Calculated properties

PBEsol gives Ti3Pd3Ge2Si (No. 44) a theoretical smallest valence-to-conduction band gap at the same k-point of 0.899 eV.

PBEsol gives LiZrCoSi (No. 216) (lattice fixed to that of LiZrIrSi) a theoretical smallest valence-to-conduction band gap at the same k-point of 1.582 eV.

HSE06 predicts that Mg2SiSe4 (No. 227) has a theoretical smallest valence-to-conduction band gap at the same k-point of 0.943 eV.

HSE06 gives Pb2OSe (No. 129) a theoretical smallest valence-to-conduction band gap at the same k-point of 2.014 eV.

HSE06 predicts that NaLiZnO2 (No. 156) ([0001] axis strained uniaxially by -1.2%) has a theoretical smallest valence-to-conduction band gap at the same k-point of 3.404 eV, a harmonic mean of the directional hole effective masses of 1.200 mₑ, an energy relative to the unstrained structure of 0.629 meV/atom and a uniaxial stress (tension positive) of -1.420 GPa.

r2SCAN+rVV10 predicts that ordered TaNiAl0.5In0.5 (No. 115) (lattice fixed to that of Ta2Pt2AlIn) has a theoretical smallest valence-to-conduction band gap at the same k-point of 0.390 eV.

HSE06 predicts that ScSiIO6 (No. 149) has a theoretical smallest valence-to-conduction band gap at the same k-point of 2.619 eV and a median energy of optical excitations of 5.986 eV.

HSE12s gives ordered HfPtS1.5Se2.5 (No. 156) (at a pressure of 2 GPa) a theoretical smallest valence-to-conduction band gap at the same k-point of 1.462 eV.

SCAN0 predicts that Al2BiSbO8 (No. 71) has a theoretical smallest valence-to-conduction band gap at the same k-point of 3.070 eV.

LDA gives lanthanum copper oxyselenide (No. 129) a theoretical smallest valence-to-conduction band gap at the same k-point of 1.422 eV. In experiments on it, the band gap is 2.8 eV (direct).

HSE06 predicts that Bi2GeO5 (No. 36) (+3% biaxial strain parallel to (001)) has a theoretical smallest valence-to-conduction band gap at the same k-point of 3.830 eV. In experiments on Bi2GeO5 (orthorhombic, Cmc21), the optical gap is 3.35 eV (powder, nanostructure, from absorption edge near 370 nm, nanosheet microflowers, UV-vis diffuse reflectance).

HSE06 predicts that Sr2TeSe2 (No. 139) (at a pressure of 2 GPa) has a theoretical smallest valence-to-conduction band gap at the same k-point of 2.322 eV and a harmonic mean of the directional hole effective masses of 0.523 mₑ.

QSGW gives Ba2BiSbO6 (R-3) (-1% biaxial strain in the (0001) plane) a theoretical smallest valence-to-conduction band gap at the same k-point of 4.991 eV and a median energy of optical excitations of 9.910 eV.

DD-PBE0 predicts that C2Cl3N (No. 14) (at a pressure of 1.5 GPa) has a theoretical smallest valence-to-conduction band gap at the same k-point of 7.564 eV.

DD-RSH-CAM gives SiO2 (I41/amd) (-0.5% uniaxial strain along [100]) a theoretical smallest valence-to-conduction band gap at the same k-point of 11.84 eV. In experiments on unstrained SiO2 (P42/mnm), the optical gap is 8.75 eV (single crystal, 290 K, optical absorption threshold).

PBE0-1/3 predicts that SiSe2 (P21/c) (-1% uniaxial strain along [010]) has a theoretical smallest valence-to-conduction band gap at the same k-point of 4.512 eV.

MGGAC gives GaAl4BAs6 (P3m1) a theoretical smallest valence-to-conduction band gap at the same k-point of 0.969 eV.

MS2 predicts that CaAl2Te4 (No. 97) (+1% biaxial strain parallel to (110)) has a theoretical smallest valence-to-conduction band gap at the same k-point of 1.815 eV.

rSCAN gives cadmium zirconate (No. 167) a theoretical smallest valence-to-conduction band gap at the same k-point of 2.936 eV.

HSE12s predicts that Si3O4 (P21/c) has a theoretical smallest valence-to-conduction band gap at the same k-point of 1.367 eV.

GW (G0W0@r2SCAN) gives CH4N2Se (No. 129) (at a pressure of 1 GPa) a theoretical smallest valence-to-conduction band gap at the same k-point of 6.406 eV.

B3PW91 predicts that Sn4Se3SC4N4F4 (No. 6) (+0.75% biaxial strain parallel to (001)) has a theoretical smallest valence-to-conduction band gap at the same k-point of 3.999 eV.

r²SCAN gives RbBrCl2 (R-3m) (+2% biaxial strain in the (0001) plane) a theoretical smallest valence-to-conduction band gap at the same k-point of 2.858 eV.

M11 predicts that tetraiodogermane (No. 121) (at a pressure of 6 GPa) has a theoretical smallest valence-to-conduction band gap at the same k-point of 6.287 eV.

r2SCAN+D3(BJ) predicts that C4Cl4S3 (No. 2) (+1.5% equibiaxial strain in (001), other strain components zero) has a theoretical smallest valence-to-conduction band gap at the same k-point of 2.084 eV.

r2SCAN+D3(BJ)-ATM predicts that C2H6Br2SSe (No. 14) (at a pressure of 1.5 GPa) has a theoretical smallest valence-to-conduction band gap at the same k-point of 2.528 eV.

PBEsol gives Sn4ZnSeTe4 (No. 160) (lattice fixed to that of Pb4ZnSeTe4) (remark: doubtful: a control may not isolate what it is meant to, or may not be quite as described) a theoretical smallest valence-to-conduction band gap at the same k-point of 0.489 eV.

HSE03 gives Ag3CuSe2 (No. 155) (-1.5% biaxial strain parallel to (11-20)) a theoretical smallest valence-to-conduction band gap at the same k-point of 0.623 eV, an energy relative to the unstrained structure of 2.647 meV/atom and an average in-plane stress (tensile positive) of -1.322 GPa.

HSE06+D3(BJ) gives C14H14N4O4 (No. 2) (at a pressure of 1 GPa) (remark: doubtful: the cell isn't fully relaxed) a theoretical smallest valence-to-conduction band gap at the same k-point of 3.172 eV.

HSE06 predicts that TaNbBiO7F (Amm2) has a theoretical smallest valence-to-conduction band gap at the same k-point of 1.449 eV.

PBEsol+U predicts that ordered PbZr0.5Ti0.5O3 (No. 123) has a theoretical smallest valence-to-conduction band gap at the same k-point of 2.097 eV.

HSE06 predicts that Rb3RhH6 (Fm-3m) has a theoretical smallest valence-to-conduction band gap at the same k-point of 4.561 eV.